Crystal & Symmetry & System & Theory & Remark & Cell volume per atom [Å³ per atom] & lab value \\
\hline
Sb$_{2}$Al$_{3}$As$_{5}$ & No. 160 & - & SevenNet-0 (machine-learned potential) & - & 27.6 & - \\
PtAuZn$_{2}$Ge$_{2}$ & No. 160 & - & PET-OMat-S (machine-learned potential) & - & 18.8 & - \\
kyanite (Al$_{2}$SiO$_{5}$) & - & uniaxially strained by +2% along [001] & DFT-PBE & - & 9.6 & unstrained Al2SiO5 (P-1): volume 9.19 Å³/atom (diffraction) \\
GaScAlN$_{3}$ & No. 107 & - & PET-OMat-S (machine-learned potential) & - & 10.0 & - \\
ordered CdSe$_{0.5}$Te$_{0.5}$ & No. 216 & - & DFT (r2SCAN) & - & 32.0 & - \\
YAgOSe & No. 160 & at 12 GPa & DFT-PBEsol & - & 16.1 & - \\
ScPb$_{2}$SbO$_{6}$ & No. 225 & -1.5% equibiaxial strain in (111) & SevenNet-l3i5 (machine-learned potential) & doubtful: the cells may differ in a second way, such as a distortion that only some of them made, so their differences needn't come from the stated change & 13.5 & - \\
ordered Si$_{0.5}$Sn$_{0.5}$ & No. 51 & - & DFT-PBE & - & 27.6 & - \\
Al$_{3}$P$_{2}$As & No. 44 & - & GFN1-xTB (tight binding) & - & 21.4 & - \\
ordered Ge$_{0.75}$Si$_{0.25}$ & No. 8 & - & PET-MAD-S 1.6 (machine-learned potential) & - & 22.1 & - \\
Zn$_{7}$S$_{4}$Se$_{3}$ & No. 160 & +1.2% equibiaxial strain in (0001) & Stillinger-Weber (force field) & - & 21.4 & - \\
ordered Ge$_{0.5}$Si$_{0.5}$O$_{2}$ & No. 82 & +0.75% equibiaxial strain in (110) & DFT-PBE & - & 16.1 & - \\
ScInAlN3 & I4mm & +1% biaxial strain in the (001) plane & DFT-PBEsol & - & 11.0 & - \\
ZnV$_{2}$O$_{6}$ & No. 5 & - & MACE-MPA-0 (machine-learned potential) & - & 14.9 & - \\
FePO4 & Cmcm & spins ferromagnetic & DFT (LDA) & - & 10.1 & FePO4 (P3121): volume 13.62 Å³/atom (173 K, diffraction) \\
Mg$_{3}$MnFe$_{2}$ & No. 227 & - & DFT-PBE & - & 16.2 & - \\
TiPt$_{4}$Te$_{6}$Se$_{4}$ & No. 156 & - & rev-vdW-DF2 & - & 23.7 & - \\
Bi$_{2}$Pd & No. 139 & +1.2% equibiaxial strain in (001) & PBE+D3(BJ) & - & 24.3 & unstrained Bi2Pd (I4/mmm): volume 24.46 Å³/atom (diffraction) \\
Ba$_{2}$CaSn$_{3}$O$_{9}$ & No. 65 & - & MACE-MPA-0 (machine-learned potential) & - & 14.2 & - \\
CoPt$_{3}$Ni$_{2}$ & No. 10 & - & EAM (force field) & - & 12.7 & - \\
BiTaC$_{2}$ & No. 156 & - & PBE+D3(BJ) & - & 17.3 & - \\
HfSnS4 & Pmn21 & at 20 GPa & DFT-PBE & - & 18.6 & - \\
TlInAsI & No. 69 & - & DFT-PBE & - & 33.4 & - \\
Ag & No. 166 & at 8 GPa & DFT-PBEsol & - & 15.7 & Ag (Fm-3m) at ambient pressure: volume 17.06 Å³/atom (diffraction) \\
H$_{2}$NiO$_{2}$ & No. 12 & - & rVV10 & - & 7.9 & H2NiO2 (P-3m1): volume 7.80 Å³/atom (293 K, diffraction) \\
rutile RhO$_{2}$ & - & uniaxially strained by +0.75% along [110] & DFT-PBEsol & - & 10.3 & - \\
In3GaN4 & P3m1 & - & PET-OMat-S (machine-learned potential) & - & 15.0 & - \\
Zr$_{2}$Ni$_{3}$O$_{8}$ & No. 15 & - & PBE+U & - & 11.0 & - \\
LiPt$_{7}$ & No. 225 & uniaxially strained by +1.6% along [110] & DFT (r2SCAN) & - & 14.9 & unstrained LiPt7 (Fm-3m): volume 14.41 Å³/atom (diffraction) \\
ordered In$_{0.75}$Ga$_{0.25}$Sb & No. 160 & uniaxially strained by +1.5% along [0001] & PET-MAD-S 1.6 (machine-learned potential) & - & 33.8 & - \\
ordered Ga$_{0.75}$Al$_{0.25}$As & No. 156 & +1% equibiaxial strain in (0001) & SevenNet-0 (machine-learned potential) & - & 24.1 & - \\
InAuO & No. 67 & - & DFT (r2SCAN) & - & 20.4 & - \\